First-principles data

| compound | space group | case | observed | method | remark | result |
|---|---|---|---|---|---|---|
| SrCa3O4 | Pm-3m | +2% biaxial strain in the (001) plane | - | r2SCAN+D3(BJ)-ATM | - | lowest Γ-point phonon frequency excluding acoustic modes (imaginary reported as negative) 141.6 cm-1; relative permittivity ε_r (electronic contribution, averaged over directions) 3.520; n_∞ (orientational average) 1.876; birefringence (n_e − n_o) 0.006 |
| BaScSn | P4/nmm | - | - | PBEsol | - | ΔE_f -0.6 eV atom⁻¹ |
| In₂Ga₂P₃As | P4̄m2, no. 115 | - | - | HSE12s | - | theoretical band gap 1.5 eV |
| W4Rh | R-3m | on the lattice of Nb4Rh | - | HSE06 | - | density of states within about 0.2 eV of the Fermi energy 1.008 states/eV per atom |
| Y₃TiO | Pm3̄m, no. 221 | - | - | LDA | - | magnetic moment per atom 0.0 μB per atom |
| InAl₃N₃As | R3m, no. 160 | +1.5% biaxial strain in the (0001) plane | - | MACE-MPA-0 (machine-learned potential) | - | E(ε) − E(0) 4.334 meV/atom; average in-plane stress (tensile positive) 3.161 GPa |
| LaGaSe₂ | P2₁, no. 4 | +1% biaxial strain in the (001) plane | - | LDA | - | E(ε) − E(0) 1.808 meV/atom; average in-plane stress (tensile positive) 1.297 GPa |
| NbTa₂Mo | Fm3̄m, no. 225 | - | - | PBEsol | - | ΔE_f -0.1 eV atom⁻¹ |
| Zr₄CSb₂P | P3̄m1, no. 164 | - | - | PET-OMat-S (machine-learned potential) | - | isotropic shear modulus μ (Hill approximation) 68.04 GPa; Young's modulus (Voigt–Reuss–Hill average) 172.9 GPa; second-order elastic constant C11 185.7 GPa; second-order elastic constant C12 82.20 GPa; second-order elastic constant C13 95.48 GPa; second-order elastic constant C33 221.2 GPa |
| La₃SnO | Pm3̄m, no. 221 | +0.8% biaxial strain in the (001) plane | - | OFR2 | - | volume 25 Å³/atom |
| Zr₂TiSn | P4/mmm, no. 123 | - | - | PBEsol | - | second-order elastic constant C13 110.4 GPa; second-order elastic constant C33 148.0 GPa; second-order elastic constant C44 77.79 GPa; direction-averaged Drude plasma frequency 3.606 eV; ω_p (basal plane) 3.516 eV; intraband plasma energy for polarisation parallel to the c axis 3.779 eV |
| Mg₃Y₂La | P4/mmm, no. 123 | - | - | r2SCAN | without LO-TO splitting | ω_max(Γ) 223 cm-1 |
| Sr2Ta2O7 | Cmcm | - | a = 3.938, b = 27.199, c = 5.693 Å (on the paper's own axes) | r2SCAN | - | cell parameter a 3.958 Å; unit-cell edge length b 27.32 Å; lattice parameter c 5.702 Å; ρ_calc 6.995 g/cm³; average nearest-neighbor distance ⟨d_NN⟩ 2.042 Å; shortest center-to-vertex distance in the O coordination polyhedron 1.861 Å |
| TiAg3S4 | P-43m | on the lattice of TiAg3Se4 | - | HSE06 | - | theoretical band gap 0.0 eV |
| Ba2Rh2Zn | R-3m | - | - | PBEsol | - | lowest Γ-point phonon frequency excluding acoustic modes (imaginary reported as negative) 28.49 cm-1 |
| Li₄CuNCl₂ | Immm, no. 71 | - | - | PBEsol | without LO-TO splitting | ω_max(Γ) 816 cm-1 |